{"formula": "hexagonal Laves phase TaCr2", "case": "(11-20) in-plane biaxial strain of -1.2%", "measured": "unstrained TaCr2 (C14, P63/mmc): density = 11.2 g/cm³; unstrained TaCr2 (C14, P63/mmc): a = 4.92, c = 8.05 Å", "xc": "GGA-PBE", "unit-cell edge length a [angstrom]": 4.861, "length of lattice vector c [angstrom]": 7.947, "density ρ [g/cc]": 11.50, "average nearest-neighbor distance ⟨dNN⟩ [angstrom]": 2.538, "d_min(Ta–first shell) [angstrom]": 2.815, "first-shell Ta bond distance (max.) [angstrom]": 3.017}
{"formula": "ZrTiSi4", "sg": "C2/m, No. 12", "case": "(100) in-plane biaxial strain of -1.6%", "xc": "GGA-PBEsol", "unit-cell edge length a [angstrom]": 14.16, "cell length b [angstrom]": 3.547, "length of lattice vector c [angstrom]": 7.100, "density ρ [g/cc]": 4.683, "average nearest-neighbor distance ⟨dNN⟩ [angstrom]": 2.482, "d_min(Si–first shell) [angstrom]": 2.334}
{"formula": "demicheleite-(Br) (bismuth sulfobromide)", "measured": "a = 8.155, b = 4.064, c = 9.86 Å (powder X-ray diffraction, on the paper's own axes), density = 6.83 g/cm³ (298 K, X-ray)", "xc": "PBE+D3(BJ)", "unit-cell edge length a [angstrom]": 8.156, "cell length b [angstrom]": 4.054, "length of lattice vector c [angstrom]": 9.717, "density ρ [g/cc]": 6.635, "average nearest-neighbor distance ⟨dNN⟩ [angstrom]": 2.768, "d_min(Br–first shell) [angstrom]": 3.044}
{"formula": "tetragonal SRO", "sg": "I4/mcm, No. 140", "case": "(001) in-plane biaxial strain of +2.4%", "measured": "unstrained SrRuO3 (orthorhombic, Pnma): density = 6.484 g/cm³", "xc": "GGA-PBE", "unit-cell edge length a [angstrom]": 5.687, "length of lattice vector c [angstrom]": 7.886, "density ρ [g/cc]": 6.164, "average nearest-neighbor distance ⟨dNN⟩ [angstrom]": 2.122, "d_min(Sr–first shell) [angstrom]": 2.593, "first-shell Sr bond distance (max.) [angstrom]": 3.057}
{"formula": "NbS2Br2", "case": "2D sheet", "xc": "r²SCAN", "unit-cell edge length a [angstrom]": 6.662, "cell length b [angstrom]": 11.38, "average nearest-neighbor distance ⟨dNN⟩ [angstrom]": 2.394, "separation of the outermost nuclei along the surface normal [angstrom]": 4.055}
{"formula": "DyFe5Al7", "sg": "Imm2", "xc": "GGA-PBE", "unit-cell edge length a [angstrom]": 5.012, "cell length b [angstrom]": 8.654, "length of lattice vector c [angstrom]": 8.645}
{"formula": "TiMoN2", "sg": "P-3m1, No. 164", "case": "ε_[1-100] = +2%, uniaxial", "xc": "GGA-PBE", "unit-cell edge length a [angstrom]": 2.904, "length of lattice vector c [angstrom]": 5.553, "density ρ [g/cc]": 7.126, "average nearest-neighbor distance ⟨dNN⟩ [angstrom]": 2.150, "d_min(N–first shell) [angstrom]": 2.135, "first-shell N bond distance (max.) [angstrom]": 2.202}
{"formula": "SnHfO3", "sg": "R-3, No. 148", "case": "(0001) in-plane biaxial strain of -1.5%", "xc": "r2SCAN+rVV10", "unit-cell edge length a [angstrom]": 5.284, "length of lattice vector c [angstrom]": 20.56, "density ρ [g/cc]": 6.916, "average nearest-neighbor distance ⟨dNN⟩ [angstrom]": 2.075, "d_min(Sn–first shell) [angstrom]": 2.141, "first-shell Sn bond distance (max.) [angstrom]": 2.141}
{"formula": "InGa3Se4", "sg": "P3m1", "case": "+0.75% uniaxial strain along [11-20]", "xc": "PBE+D3(BJ)", "unit-cell edge length a [angstrom]": 3.839, "length of lattice vector c [angstrom]": 16.03, "density ρ [g/cc]": 5.170, "average nearest-neighbor distance ⟨dNN⟩ [angstrom]": 2.517, "d_min(Se–first shell) [angstrom]": 2.497, "first-shell Se bond distance (max.) [angstrom]": 2.618}
{"formula": "RuCo3Si8", "sg": "R-3m, No. 166", "case": "ε_[1-100] = +1.2%, uniaxial", "xc": "GGA-PBE", "unit-cell edge length a [angstrom]": 3.816, "length of lattice vector c [angstrom]": 38.71, "density ρ [g/cc]": 5.177, "average nearest-neighbor distance ⟨dNN⟩ [angstrom]": 2.313, "d_min(Co–first shell) [angstrom]": 2.262, "first-shell Co bond distance (max.) [angstrom]": 2.347}
{"formula": "CaPrMnO4", "sg": "Aem2, No. 39", "xc": "PBE+U", "unit-cell edge length a [angstrom]": 5.583, "cell length b [angstrom]": 5.402, "length of lattice vector c [angstrom]": 12.29}
{"formula": "Ca5OSe4", "sg": "I4/mmm, No. 139", "case": "P = 4 GPa", "xc": "GGA-PBEsol", "unit-cell edge length a [angstrom]": 3.978, "length of lattice vector c [angstrom]": 27.54, "density ρ [g/cc]": 4.056, "average nearest-neighbor distance ⟨dNN⟩ [angstrom]": 2.632, "d_min(Se–first shell) [angstrom]": 2.685, "first-shell Se bond distance (max.) [angstrom]": 3.033}